crystal; symmetry; case; experiment; functional; result
CuBiTeSe; R3m, rhombohedral; temperature: 300; -; Boltzmann equation in r²SCAN; "average κ_L at 300 K (BTE, r2SCAN) 1.23 W m-1 K-1; lattice thermal conductivity along the least conductive direction at 300 K (BTE, r2SCAN) 1.04 W m-1 K-1; max/min LTC anisotropy at 300 K (DFT-r2SCAN + BTE) 1.28; mean relative phonon linewidth at 300 K (BTE, r2SCAN) 6.00 %; fraction of the phonon thermal conductivity carried by interband tunneling at 300 K (r2SCAN BTE) 8.00 %"
BeZnTe2; I-42d, tetragonal; temperature: 300; -; Boltzmann equation in r²SCAN; "average κ_L at 300 K (BTE, r2SCAN) 15.92 W m-1 K-1; r2SCAN phonon thermal conductivity κ_ph in the direction of poorest heat conduction at 300 K 15.1 W m-1 K-1; max/min LTC anisotropy at 300 K (DFT-r2SCAN + BTE) 1.08; mean relative phonon linewidth at 300 K (BTE, r2SCAN) 0.52 %; fraction of the phonon thermal conductivity carried by interband tunneling at 300 K (r2SCAN BTE) 0.92 %"
rutile HfO2; -; temperature: 300, grain: 20; HfO2 (phase not stated): thermal conductivity 1.73 W/(m K) (ceramic); Boltzmann equation in r²SCAN; "average κ_L at 300 K (BTE, r2SCAN) 26.40 W m-1 K-1; lattice thermal conductivity along the least conductive direction at 300 K (BTE, r2SCAN) 22.36 W m-1 K-1; max/min LTC anisotropy at 300 K (DFT-r2SCAN + BTE) 1.54; mean relative phonon linewidth at 300 K (BTE, r2SCAN) 1.40 %; fraction of the phonon thermal conductivity carried by interband tunneling at 300 K (r2SCAN BTE) 1.00 %; isotropically averaged lattice contribution to the thermal conductivity for a crystallite size of 20 nm at 300 K (DFT, r2SCAN) 8.9 W m-1 K-1"
Sn3Ca2BaTe3O18; P312, trigonal; temperature: 300; -; Boltzmann equation in r²SCAN; "average κ_L at 300 K (BTE, r2SCAN) 5.78 W m-1 K-1; r2SCAN phonon thermal conductivity κ_ph in the direction of poorest heat conduction at 300 K 2.60 W m-1 K-1; lattice thermal conductivity anisotropy κ_max/κ_min at 300 K (r2SCAN) 2.8; mean fractional phonon linewidth ⟨Γ/ω⟩ at T = 300 K from r²SCAN 1.0 %; fraction of the phonon thermal conductivity carried by interband tunneling at 300 K (r2SCAN BTE) 4.70 %"
Sc2S3; C2/m, monoclinic; temperature: 300; -; Boltzmann equation in r²SCAN; "average κ_L at 300 K (BTE, r2SCAN) 5.11 W m-1 K-1; r2SCAN phonon thermal conductivity κ_ph in the direction of poorest heat conduction at 300 K 2.61 W m-1 K-1; lattice thermal conductivity anisotropy κ_max/κ_min at 300 K (r2SCAN) 3.1; mean fractional phonon linewidth ⟨Γ/ω⟩ at T = 300 K from r²SCAN 1.3 %; fraction of the phonon thermal conductivity carried by interband tunneling at 300 K (r2SCAN BTE) 8.16 %"
Ge2SeS; R3m, rhombohedral; temperature: 300; -; Boltzmann equation in r²SCAN+rVV10; "average κ_L at 300 K (BTE, r2SCAN) 5.23 W m-1 K-1; lattice thermal conductivity along the least conductive direction at 300 K (BTE, r2SCAN) 1.20 W m-1 K-1; max/min LTC anisotropy at 300 K (DFT-r2SCAN + BTE) 6.05; mean relative phonon linewidth at 300 K (BTE, r2SCAN) 2.10 %; fraction of the phonon thermal conductivity carried by interband tunneling at 300 K (r2SCAN BTE) 2.00 %"
BaSiN2; Cmce; temperature: 300; -; Boltzmann equation in r²SCAN; "average κ_L at 300 K (BTE, r2SCAN) 7.62 W m-1 K-1; lattice thermal conductivity along the least conductive direction at 300 K (BTE, r2SCAN) 3.75 W m-1 K-1; max/min LTC anisotropy at 300 K (DFT-r2SCAN + BTE) 2.59; mean fractional phonon linewidth ⟨Γ/ω⟩ at T = 300 K from r²SCAN 1.3 %; fraction of the phonon thermal conductivity carried by interband tunneling at 300 K (r2SCAN BTE) 2.95 %"
zircon-type HfSiO4; -; temperature: 300; thermal conductivity 11 W/(m K) (polycrystal, 295 K); Boltzmann equation in r²SCAN; "average κ_L at 300 K (BTE, r2SCAN) 20.30 W m-1 K-1; r2SCAN phonon thermal conductivity κ_ph in the direction of poorest heat conduction at 300 K 19.3 W m-1 K-1; max/min LTC anisotropy at 300 K (DFT-r2SCAN + BTE) 1.15; mean relative phonon linewidth at 300 K (BTE, r2SCAN) 1.00 %; fraction of the phonon thermal conductivity carried by interband tunneling at 300 K (r2SCAN BTE) 1.60 %"
InNbCs4P4; I222, orthorhombic; temperature: 300; -; Boltzmann equation in r²SCAN; "average κ_L at 300 K (BTE, r2SCAN) 0.52 W m-1 K-1; lattice thermal conductivity along the least conductive direction at 300 K (BTE, r2SCAN) 0.28 W m-1 K-1; max/min LTC anisotropy at 300 K (DFT-r2SCAN + BTE) 3.43; mean relative phonon linewidth at 300 K (BTE, r2SCAN) 4.31 %; fraction of the phonon thermal conductivity carried by interband tunneling at 300 K (r2SCAN BTE) 22.39 %"
BeSiO3; Ibam; temperature: 300; -; Boltzmann equation in r²SCAN; "average κ_L at 300 K (BTE, r2SCAN) 31.41 W m-1 K-1; lattice thermal conductivity along the least conductive direction at 300 K (BTE, r2SCAN) 25.88 W m-1 K-1; max/min LTC anisotropy at 300 K (DFT-r2SCAN + BTE) 1.48; mean relative phonon linewidth at 300 K (BTE, r2SCAN) 0.80 %; fraction of the phonon thermal conductivity carried by interband tunneling at 300 K (r2SCAN BTE) 2.00 %"
LaAsSe; Pnma, orthorhombic; temperature: 300; -; Boltzmann equation in r²SCAN+rVV10; "average κ_L at 300 K (BTE, r2SCAN) 4.49 W m-1 K-1; lattice thermal conductivity along the least conductive direction at 300 K (BTE, r2SCAN) 3.07 W m-1 K-1; max/min LTC anisotropy at 300 K (DFT-r2SCAN + BTE) 1.88; mean relative phonon linewidth at 300 K (BTE, r2SCAN) 0.73 %; fraction of the phonon thermal conductivity carried by interband tunneling at 300 K (r2SCAN BTE) 4.29 %"
calcite-type AlBO3; R-3c, rhombohedral; temperature: 300; -; Boltzmann equation in r²SCAN; "average κ_L at 300 K (BTE, r2SCAN) 44.29 W m-1 K-1; r2SCAN phonon thermal conductivity κ_ph in the direction of poorest heat conduction at 300 K 42.5 W m-1 K-1; max/min LTC anisotropy at 300 K (DFT-r2SCAN + BTE) 1.06; mean relative phonon linewidth at 300 K (BTE, r2SCAN) 0.55 %; fraction of the phonon thermal conductivity carried by interband tunneling at 300 K (r2SCAN BTE) 1.04 %"
NaScS2; R-3m; temperature: 300, grain: 20; -; Boltzmann equation in r²SCAN+rVV10; "average κ_L at 300 K (BTE, r2SCAN) 7.37 W m-1 K-1; lattice thermal conductivity along the least conductive direction at 300 K (BTE, r2SCAN) 3.81 W m-1 K-1; max/min LTC anisotropy at 300 K (DFT-r2SCAN + BTE) 2.40; mean relative phonon linewidth at 300 K (BTE, r2SCAN) 1.19 %; fraction of the phonon thermal conductivity carried by interband tunneling at 300 K (r2SCAN BTE) 1.86 %; average lattice thermal conductivity at 300 K for a grain size of 20 nm (r2SCAN+rVV10) 4.1 W m-1 K-1"
GaZn2AgTe4; I-42m, tetragonal; temperature: 300; -; Boltzmann equation in r²SCAN; "average κ_L at 300 K (BTE, r2SCAN) 4.51 W m-1 K-1; lattice thermal conductivity along the least conductive direction at 300 K (BTE, r2SCAN) 4.31 W m-1 K-1; max/min LTC anisotropy at 300 K (DFT-r2SCAN + BTE) 1.07; mean relative phonon linewidth at 300 K (BTE, r2SCAN) 1.42 %; fraction of the phonon thermal conductivity carried by interband tunneling at 300 K (r2SCAN BTE) 1.92 %"
In2ZnAg2S5; Cm, monoclinic; -; -; Boltzmann equation in r²SCAN; "average κ_L at 300 K (BTE, r2SCAN) 1.43 W m-1 K-1; lattice thermal conductivity along the least conductive direction at 300 K (BTE, r2SCAN) 1.03 W m-1 K-1; max/min LTC anisotropy at 300 K (DFT-r2SCAN + BTE) 1.88; mean relative phonon linewidth at 300 K (BTE, r2SCAN) 2.89 %; fraction of the phonon thermal conductivity carried by interband tunneling at 300 K (r2SCAN BTE) 8.12 %"
RhAlMgO4; Imma, orthorhombic; temperature: 300, grain: 20; -; Boltzmann equation in r²SCAN; "average κ_L at 300 K (BTE, r2SCAN) 46.12 W m-1 K-1; lattice thermal conductivity along the least conductive direction at 300 K (BTE, r2SCAN) 40.16 W m-1 K-1; max/min LTC anisotropy at 300 K (DFT-r2SCAN + BTE) 1.31; mean relative phonon linewidth at 300 K (BTE, r2SCAN) 0.55 %; fraction of the phonon thermal conductivity carried by interband tunneling at 300 K (r2SCAN BTE) 0.78 %; isotropically averaged lattice contribution to the thermal conductivity for a crystallite size of 20 nm at 300 K (DFT, r2SCAN) 9 W m-1 K-1"